compound & space group & case & theory & remark & result & experimental value \\
\hline
L21 InPd2Ti & - & - & r²SCAN & - & lattice constant a 6.401 Å; volumetric mass density 9.509 g/cm³; mean nearest-neighbor separation 2.772 Å & a = 6.365 Å \\
GaAgSiSe4 & I-4 & - & WC & - & volume per atom 24 Å³ per atom & - \\
Al4NbZr & F-43m & +0.5% (001) biaxial strain & r2SCAN+rVV10 & - & computed band gap E_g 0.0 eV & - \\
SrNiP & P-6m2 & - & HSE06 & - & ΔH_f -0.9 eV/atom & - \\
Na2FrAsS4 & I-42m & +2.25% equibiaxial strain in (100), other strain components zero & GGA-PBEsol & without LO-TO splitting & highest optical phonon frequency at Γ 390 1/cm & - \\
SiC & P3m1 & -3% axial strain in the [11-20] direction & GLLB-SC & - & computed band gap E_g 2.6 eV & unstrained SiC (6H): band gap 3.02 eV (below 5 K) \\
Sn2Ag2LaSr & P-3m1 & fixed SrLaAg2Ge2 cell & r²SCAN & - & mean nearest-neighbor separation 2.838 Å; average Sn-site bond length (3 nearest neighbors) 2.604 Å & - \\
Al3PdTi2 & R-3m & fixed Zr2PdAl3 cell & GGA-PBEsol & - & net spin moment 0.3 μB/atom & - \\
Sn2FeLiO6 & R3 & - & GGA-PBEsol & not the ground state & incompressibility 136 GPa & - \\
ZnPtHfMg & F-43m & -0.75% (001) biaxial strain & LDA & - & volume per atom 16 Å³ per atom & - \\
SnHg2GeAs4 & I-42m & - & HSE06 & - & ΔH_f 0.0 eV/atom & - \\
PdRh2Zr & P4/mmm & fixed TiRh2Pd cell & LAK & - & DOS near E_F (about ±0.2 eV) 0.876 states/eV per atom; mean magnitude of the group velocity on the Fermi surface 4.008 10⁵ m/s & - \\